DFT results

PBEsol predicts that BeTeO₄ [I4̄, no. 82] has a compression modulus of 22 GPa.

PET-OMat-S (machine-learned potential) predicts that FeCoB₂ [I4̄m2, no. 119] (-1% uniaxial strain along [100]) has a strain energy E_s of 0.669 meV/atom and a tension-positive uniaxial stress of -2.680 GPa.

r2SCAN+rVV10 gives h-BN [P63/mmc] (+1.5% biaxial strain in the (0001) plane) a strain energy E_s of 12.99 meV/atom and a mean in-plane stress σ_∥ (positive = tensile) of 15.74 GPa.

PBE gives α-Zr (+3% biaxial strain in the (10-10) plane) a cell volume per atom of 24 A^3/atom. As measured, unstrained Zr (P63/mmc) has a volume of 23.28 Å³/atom (diffraction).

WC predicts that chalcopyrite CdSiAs₂ has a cell volume per atom of 24 A^3/atom.

rev-vdW-DF2 predicts that CuSnO2 [P4mm] (-3.6% biaxial strain in the (001) plane) has a calculated band-gap energy of 0.0 eV.

PBE+U gives AgCrSe₂ [R3m, no. 160] a net magnetic moment μ of 0.8 μB/atom. Measurements on it find a saturation moment per atom of 0.7 μB (hexagonal delafossite-type, polar R3m, single crystal, in a saturating field, pulsed-field magnetization).

PBEsol predicts that In₂AlAs₃ [P3m1, no. 156] has a lowest ω_opt(Γ) (< 0 if imaginary) of 38.60 cm-1.